Simulation summary

With HISS, we obtain for UAu$_2$Si$_2$ (space group I4/mmm, #139) a calculated band gap of 0.00 eV. Measurements on it find a band gap of 0 eV (a metal, no gap).

With PBEsol+DMFT, we obtain for cubic IrNbBa<sub>2</sub>O<sub>6</sub> (space group #225) a calculated band gap of 1.76 eV.